Calculations on rhombohedral NbSTe in R3m, rhombohedral with LDA (VWN) yield a calculated band gap Eg of 0.00 eV. Measurements on bulk GaAs (zincblende, F-43m) find a band gap of 1.42 eV (300 K, spectroscopic ellipsometry). With HSE06@PBE, we obtain for a (1 1 0) slab of cubic gallium arsenide (slab thickness = 22.4 Å) a calculated band gap Eg of 1.12 eV. Calculations on TiZrSi2O8 in I-4 with HSEsol yield a calculated band gap Eg of 4.03 eV. Measurements on GeSe (Pnma) find a band gap of 1.26 eV (nanostructure, 4 layers, diffuse reflectance). Calculations on a 2D sheet of orthorhombic germanium selenide (1L) with HSE06@PBE yield a calculated band gap Eg of 1.59 eV. Calculations on HfSnGeSiO8 in C2 with HSE06@PBE yield a calculated band gap Eg of 5.19 eV. Calculations on trigonal Ni2In3 in P-3m1, trigonal with PBE+D2 yield a calculated band gap Eg of 0.00 eV. With HSE06@PBE, we obtain for a (10-10)-oriented slab of zinc oxide (slab thickness of about 11 Å) a calculated band gap Eg of 2.51 eV. Calculations on a (11-20) slab of CuPt-ordered Ga0.5Al0.5As in R3m, rhombohedral (slab thickness = 10.1 Å) with PBE yield a calculated band gap Eg of 0.84 eV. In experiments on GaSe (P63/mmc), the band gap is 3.5 eV (film, doped, 1 layer, 77 K, scanning tunnelling spectroscopy). Calculations on a 2D sheet of 2H beta-gallium selenide (2 layers thick) with HSE06@PBE yield a calculated band gap Eg of 2.24 eV. Calculations on the (110) surface of Nb3W in Fm-3m (4.6 Å film) with PBE yield a calculated band gap Eg of 0.00 eV. With GW (G0W0@PBE), we obtain for W3MoS4Te2Se2 in Pm a calculated band gap Eg of 1.12 eV. With optB86b-vdW, we obtain for a sheet of WSTe in R3m (2 layers) a calculated band gap Eg of 0.16 eV. In the lab, bulk CaF2 (Fm-3m) shows a band gap of 12.2 eV. Calculations on a (1 1 1) slab of cubic calcium fluoride (slab thickness = 6.4 Å) with WC yield a calculated band gap Eg of 6.59 eV. With r²SCAN, we obtain for monoclinic Hf6ZrTiN8 in Cm, monoclinic a calculated band gap Eg of 0.00 eV. With LDA, we obtain for the (11-20) surface of PdTeSe in P3m1 (5.9 Å film) a calculated band gap Eg of 0.00 eV. With HSE06@PBE, we obtain for a (11-20) film of GaP (about 8 Å thick, with Sb for the outermost P) a calculated band gap Eg of 1.83 eV.